Simulation summary

Q: What does MACE-MPA-0 (machine-learned potential) give for LaSiGe (space group P6/mmm, No. 191)?
A: The c44 is 53.37 GPa and the VRH Poisson's ratio is 0.359.

Task: estimate the PET-OMAD-S (machine-learned potential) result for Li₄CdN₂ (space group R3̄m, No. 166).
Answer: E_f -0.33 eV per atom

Q: What does BLYP give for Cs₃InCl₆ (space group R3̄, No. 148)?
A: The GH is 3.61 GPa, the Young's modulus E in the Hill approximation is 9.72 GPa, the c11 is 18.39 GPa, the c12 is 9.04 GPa, the c13 is 6.32 GPa and the c33 is 15.62 GPa.

Q: What does MS-B86bl give for MoPt2Ag (space group P4/mmm) (remark: doubtful: it includes the strain energy of another functional's geometry)?
A: The E_f is -0.25 eV per atom.

Task: estimate the WC result for Ta₃Ru (space group Pm3̄n, No. 223).
Answer: mean density of states in a window of roughly ±0.2 eV centred on EF 0.643 states/eV per atom

Task: estimate the r²SCAN+D3(BJ)-ATM result for KCaAt₃ (space group P6₃/mmc, No. 194).
Answer: lowest optical phonon frequency at Γ (imaginary shown as negative) -31.67 1/cm, orientationally averaged electronic relative permittivity εr,∞ 3.592, isotropically averaged refractive index n(λ → ∞) 1.895 and signed birefringence (nε − nω) -0.010

Q: What does HSE give for PbMg2HgTe4 (space group P2/m)?
A: The E_f is -0.58 eV per atom.

Q: What does r²SCAN give for NiAs-type MgSe?
A: The a is 3.846 angstrom, the cell parameter along the c axis is 6.416 angstrom, the mass density is 4.173 g cm⁻³ and the mean NN distance is 2.739 angstrom.
As measured, MgSe (rock salt, Fm-3m) has a density of 4.21 g/cm³.

Q: What does HSE12s+SOC give for Y₃Au₂Ga (space group P4/mmm, No. 123) ([100] axis strained by +1.5%, remaining dimensions unchanged)?
A: The mean density of states in a window of roughly ±0.2 eV centred on EF is 0.468 states/eV per atom, the total energy per atom referenced to zero strain is 2.095 meV per atom and the applied uniaxial stress (σ > 0 for tension) is 1.779 GPa.

Task: estimate the TASK result for Cd3SbBr2Cl (space group Pm).
Answer: calculated bandgap energy 1.76 eV

Q: What does GGA-PBEsol give for SiO₂ (space group C2, No. 5) (-2.4% isotropic strain within the (010) plane)?
A: The volume is 14.7 Å³ per atom.
Experimentally, unstrained SiO2 (P3221) has a volume of 12.54 Å³/atom (diffraction).

Q: What does HISS give for NiTaO4 (space group I-4m2) (remark: doubtful: a missing or small moment may come from starting with too little spin, or none)?
A: The calculated bandgap energy is 0.00 eV.